Task: estimate the HSE06+D3 result for F2Hg3S2 in I2_13, cubic.
Answer: formation energy per atom -0.86 eV per atom

Q: What does r2SCAN meta-GGA give for UPtAs in P63/mmc (remark: the magnetic order is undecided)?
A: The maximum local magnetic moment is 2.60 μ_B, the magnetisation μ_0M is 0.55 T, the modulus of the electron spin polarization P(E_F) is 85 % and the energy of the lowest non-ferromagnetic order relative to the ferromagnetic state is 4 meV per magnetic atom.

Task: estimate the HSE06 hybrid DFT result for LaNSZn in P6_3mc, hexagonal.
Answer: net magnetization 0.00 μB per atom

Q: What does r2SCAN+D4 give for AsGeTe in R3m, rhombohedral?
A: The net magnetization is 0.00 μB per atom.

Task: estimate the r2SCAN+rVV10 result for Ba2Br5Tl in I4/mcm, tetragonal.
Answer: density 5.37 g/cc and cohesive energy 3.88 eV per atom

Task: estimate the r2SCAN meta-GGA result for MnOs in Pmma, orthorhombic.
Answer: net magnetization 0.00 μB per atom

Task: estimate the DFT (PBEsol) result for BaGa2Ge4 in C2/m, monoclinic.
Answer: density 5.52 g/cc and density of states at the Fermi energy 0.29 per eV per atom

Q: What does r2SCAN+rVV10 give for As2GaK2Li in Pmmn, orthorhombic?
A: The formation energy per atom is -0.64 eV per atom.

Task: estimate the HSEsol result for Al16Ba5S29 in P1, triclinic.
Answer: net magnetization 0.00 μB per atom

Task: estimate the r2SCAN meta-GGA result for SrYPt4Si4 in P4mm.
Answer: net magnetization 0.00 μB per atom

Q: What does r2SCAN meta-GGA give for RbGdO2 in R-3m?
A: The density is 6.44 g/cc, the E_compound − E_competing phases is -119 meV per atom and the cohesive energy is 5.48 eV per atom.

Q: What does r2SCAN meta-GGA give for Fe4O11Sr4 in Pmmm, orthorhombic (remark: the magnetic order is undecided)?
A: The net magnetization is 0.39 μB per atom.

Q: What does r2SCAN meta-GGA give for LiV4O8 in I-4m2?
A: The density is 4.02 g/cc, the E_compound − E_competing phases is 95 meV per atom, the cohesive energy is 5.86 eV per atom and the density of states at the Fermi energy is 0.06 per eV per atom.

Task: estimate the r2SCAN+rVV10 result for Cs6AsBr2Cl in P21/c.
Answer: net magnetization 0.00 μB per atom

Task: estimate the DFT (PBE) result for BaCs4MnSe4 in I-4, tetragonal.
Answer: net magnetization 0.00 μB per atom

Q: What does r2SCAN+U give for F6FePd in C2/m, monoclinic?
A: The cell volume per atom is 18.2 Å³/atom.

Q: What does r2SCAN meta-GGA give for Zr3Ni2CuGa3 in P-62m?
A: The density is 7.76 g/cc, the E_compound − E_competing phases is 25 meV per atom, the cohesive energy is 4.92 eV per atom and the density of states at the Fermi energy is 0.38 per eV per atom.

Task: estimate the r2SCAN+U result for BaMn2O5Y in P4/nmm, tetragonal.
Answer: net magnetization 0.00 μB per atom
In experiments on it, the saturation moment per atom is 0.1056 μB (powder, magnetization).

Task: estimate the r2SCAN meta-GGA result for LaPdSb in P63/mmc (no spin).
Answer: shear elastic modulus 34 GPa and tensile modulus 90 GPa

Task: estimate the r2SCAN+rVV10 result for actinium iodide in P6_3/m, hexagonal.
Answer: net magnetization 0.00 μB per atom

Task: estimate the r2SCAN meta-GGA result for B19 TiPt in Pmma (remark: the magnetic order is undecided).
Answer: maximum local magnetic moment 0.33 μ_B, magnetisation μ_0M 0.00 T, modulus of the electron spin polarization P(E_F) 0.0 % and energy of the lowest non-ferromagnetic order relative to the ferromagnetic state -3 meV per magnetic atom

Q: What does HSE06 hybrid DFT give for bismuth orthoborate in P2_1, monoclinic?
A: The calculated minimum direct band gap is 4.35 eV.

Task: estimate the rev-vdW-DF2 result for NYZr in P2_1/m, monoclinic (spin-unpolarized).
Answer: calculated electronic band gap 0.00 eV

Task: estimate the r2SCAN meta-GGA result for CuNbO5Pb2 in Cmm2, orthorhombic.
Answer: density 7.66 g/cc, E_compound − E_competing phases 96 meV per atom and cohesive energy 5.06 eV per atom

Q: What does r2SCAN meta-GGA give for Li2YInO4 in I-4m2?
A: The cell volume per atom is 11.7 Å³/atom.

Q: What does r2SCAN meta-GGA give for FNTa in Pmmn, orthorhombic?
A: The density is 9.05 g/cc, the E_compound − E_competing phases is 176 meV per atom, the cohesive energy is 6.55 eV per atom and the density of states at the Fermi energy is 0.32 per eV per atom.

Task: estimate the r2SCAN meta-GGA result for Ni5Sr in P6/mmm, hexagonal.
Answer: calculated electronic band gap 0.00 eV

Task: estimate the HSE06 hybrid DFT result for Li2Cu2O3 in Immm.
Answer: maximum local magnetic moment 0.70 μ_B, magnetisation μ_0M 0.00 T and energy of the lowest non-ferromagnetic order relative to the ferromagnetic state -73 meV per magnetic atom

Q: What does r2SCAN+rVV10 give for Pb5PdRb2 in Cmcm, orthorhombic?
A: The formation energy per atom is -0.23 eV per atom.

Task: estimate the r2SCAN meta-GGA result for Co2EuH6Pa in P4/mmm, tetragonal.
Answer: formation energy per atom -0.32 eV per atom

Task: estimate the HSE06 hybrid DFT result for gamma-tristrontium tungstate.
Answer: calculated minimum direct band gap 4.60 eV

Q: What does r2SCAN+rVV10 give for 1T-niobium disulfide?
A: The density is 4.47 g/cc, the E_compound − E_competing phases is 42 meV per atom, the cohesive energy is 5.49 eV per atom and the density of states at the Fermi energy is 0.64 per eV per atom.
In the lab, NbS2 (phase not stated) shows a density of 4.4 g/cm³ and a cohesive energy of 5.68 eV per atom.